| Formula | Space group | System | Functional | Remark | Result | experiment |
|---|---|---|---|---|---|---|
| KCl | - | (001) film, about 12 Å thick | LDA | - | ionization potential 6.45 eV | - |
| strontium arsenide SrAs | P6̄2m | (101̄0) surface, 7.1 Å slab | PBE | doubtful | density of states within about 0.2 eV of the Fermi level 0.392 states/eV per atom | - |
| Ge₂BiSbS₅ | Cm | - | r2SCAN | - | formation energy -0.24 eV/atom | - |
| glaserite-type K₃NaSe₂O₈ | - | - | PBEsol | - | volume 15.9 Å³/atom | volume 16.29 Å³/atom (diffraction) |
| β-silicon nitride | - | Bi_Si defect, site fraction 1/12 | HSE03 | - | calculated widest gap near the Fermi level 2.128 eV; calculated gap between filled and empty levels 0.000 eV | undoped Si3N4 (c (cubic), Fd-3m): band gap 4.8 eV |
| CuCrO2 | C2/m | In substituting for Cr, 1 in 8 | AM05 | - | net spin moment of the cell 3 μB; largest spin moment on one atom 2.625 μB | - |
| 2H-gold (0001) | - | 7.3 Å slab | LDA | - | density of states within about 0.2 eV of the Fermi level 0.326 states/eV per atom | - |
| AlTaO4 | I41md | - | PBE | - | lattice constant a 6.534 Å; lattice constant c 5.960 Å; density 7.098 g/cm³; mean distance to the nearest neighbour 1.919 Å; shortest distance between two atoms 1.901 Å | AlTaO4 (alumotantite, Pbcn): density 7.47 g/cm³ |